First-principles data

| crystal | symmetry | case | method | remark | result | expt. |
|---|---|---|---|---|---|---|
| orthorhombic ZrY₃As₄ | Cmmm, No. 65 | - | r²SCAN | - | enthalpy of formation -1.70 eV per atom | - |
| orthorhombic CuSrBaO₂F₂ | Cmcm, No. 63 | - | r²SCAN | - | D_calc 5.456 g/cm3; mean nearest-neighbour (NN) spacing 2.304 Å; length of lattice vector a 5.711 Å; c-axis lattice parameter 5.673 Å; mean bond length between the Ba site and its 8 nearest neighbours 2.657 Å | - |
| monoclinic Br | C2/m, No. 12 | pressurized to 2 GPa | DFT-LDA | - | theoretical bandgap energy 0.00 eV | - |
| monoclinic Na₂KCsTe₂ | P2₁/m, No. 11 | - | optB88-vdW | doubtful: it includes the strain energy of another functional's geometry | energy relative to the P4mm ordering -4.232 meV/atom | - |
| In4AlP4Sb | R3m | +1% uniaxial strain along [0001] | GGA-PBEsol | - | total energy per atom referenced to zero strain 0.814 meV/atom; tension-positive uniaxial stress 1.025 GPa | - |
| rhombohedral BiBaF₆ | R3̄m, No. 166 | pressurized to 2 GPa | optB88-vdW | - | mean density of states in a window of roughly ±0.2 eV centred on EF 0.400 states/eV per atom | - |
| tetragonal MnCd₄S₄Se | I4̄, No. 82 | ferromagnetically ordered | GGA-PBEsol | - | volume 24.3 Å³ per atom | - |
| orthorhombic Zn₆HfY₅ | Immm, No. 71 | - | GGA-PBEsol | - | mean density of states in a window of roughly ±0.4 eV centred on EF 0.857 states/eV per atom | - |
| octafluoronaphthalene (C₁₀F₈) | - | +1.6% uniaxial deformation along [010] | HSE06+D3(BJ) | - | theoretical smallest direct gap 4.092 eV; total energy per atom referenced to zero strain 0.087 meV/atom; tension-positive uniaxial stress 0.138 GPa | - |
| rhombohedral HgKN₃O₆ | R3, No. 146 | - | vdW-DF-cx | without LO-TO splitting | maximum zone-center phonon frequency (no LO-TO splitting) 1297 1/cm | - |
| orthorhombic AlSb | Cmcm, No. 63 | - | DFT-LDA | without LO-TO splitting | maximum zone-center phonon frequency (no LO-TO splitting) 249 1/cm | AlSb (F-43m): highest zone-centre phonon = 319 cm⁻¹ (infrared reststrahlen reflectivity) |
| orthorhombic Ti₂ZrC | Cmmm, No. 65 | - | PET-OMat-S (machine-learned potential) | - | enthalpy of formation -0.45 eV per atom | - |
| Ta2TiSiC4 | P3m1 | P3m1 order with 20% unlike pairs | r²SCAN | - | mean density of states in a window of roughly ±0.4 eV centred on EF 0.261 states/eV per atom; energy difference ΔE with respect to the P3m1 arrangement having 40% dissimilar-atom pairs -10.59 meV/atom | - |
| rhombohedral LaLi₂RbCl₆ | R3̄, No. 148 | - | r²SCAN | - | theoretical smallest direct gap 5.376 eV | - |
| Au2Ge3 | P63/mmc | - | GGA-PBEsol | - | enthalpy of formation 0.03 eV per atom | - |
| tetragonal Ru₃CoSc₄C₈ | I4̄2m, No. 121 | pressurized to 1.5 GPa | GGA-PBEsol | - | mean density of states in a window of roughly ±0.4 eV centred on EF 0.430 states/eV per atom | - |
| monoclinic W₂O₅ | C2/c, No. 15 | - | MGGAC | - | mean density of states in a window of roughly ±0.4 eV centred on EF 0.359 states/eV per atom | - |
| tetragonal AlAg₆Co | P4/mmm, No. 123 | - | EAM (force field) | not the ground state | G_VRH 38.43 GPa; Young's modulus (Voigt–Reuss–Hill average) 103.4 GPa; elastic modulus C11 142.6 GPa; elastic modulus C12 96.79 GPa; elastic modulus C13 96.68 GPa; elastic modulus C33 139.1 GPa | - |
| monoclinic SiH₄ | C2/c, No. 15 | - | rev-vdW-DF2 | - | theoretical smallest direct gap 6.365 eV | - |
| monoclinic HgCu₂GeSeS₂Te | Cm, No. 8 | same cell size and shape as Cu₂HgSiSeS₂Te | PET-OMAD-S (machine-learned potential) | - | bulk modulus K 70 GPa | - |
| tetragonal Pd₆FeMg | P4/mmm, No. 123 | ε_biax = -2% in the (001) plane | GGA-PBEsol | - | total energy per atom referenced to zero strain 6.446 meV/atom; direction-averaged in-plane stress σip (positive for tension) -3.889 GPa | - |
| orthorhombic B₃AlSb₃As | Pmm2, No. 25 | - | SCAN+rVV10 | doubtful: the gap is so narrow that the bands may be crossed or inverted | theoretical bandgap energy 0.07 eV | - |
| hexagonal MgHf₄N₂S | P6̄m2, No. 187 | - | GGA-PBEsol | - | volume 15.4 Å³ per atom | - |
| hexagonal PdBaAs | P6̄m2, No. 187 | - | AM05 | doubtful: the average over energy may be far from the value at the Fermi level itself, and can even change the other way | mean density of states in a window of roughly ±0.2 eV centred on EF 0.665 states/eV per atom | - |
| Cd4MgHgBe2Te8 | Imm2 | +1.2% shear strain between [001] and [010] | GGA-PBEsol | - | theoretical smallest direct gap 0.857 eV | - |
| monoclinic Ba₂SbTaO₆ | C2/m, No. 12 | - | GGA-PBEsol | - | average electron effective mass 0.45 m₀ | - |
| monoclinic Mg₃Sr₂BaO₆ | C2, No. 5 | - | HSE | - | minimum distance from Sr to its nearest neighbors 2.505 Å; maximum distance from Sr to its first-shell neighbors 2.537 Å | - |
| rhombohedral Ga₂B₂P₃Sb | R3m, No. 160 | ε_biax = +3% in the (0001) plane | MACE-MPA-0 (machine-learned potential) | - | total energy per atom referenced to zero strain 20.12 meV/atom; direction-averaged in-plane stress σip (positive for tension) 5.744 GPa | - |
| triclinic C₈H₆BrN₃O₂ | P1̄, No. 2 | ε_biax = -1.2% in the (001) plane | HSE06+D3(BJ) | - | theoretical smallest direct gap 4.033 eV | - |
| trigonal Sn₃Ti₂S₂Se₈ | P3m1, No. 156 | - | r²SCAN+D3(BJ) | doubtful: the gap is so narrow that the bands may be inverted | average electron effective mass 0.84 m₀ | - |
| tetragonal CuNaC₂ | P4/mmm, No. 123 | - | r²SCAN0 | - | theoretical bandgap energy 2.94 eV | - |
| Ba2AgCuTe2F2 | P-4m2 | - | HSE | - | enthalpy of formation -2.14 eV per atom | - |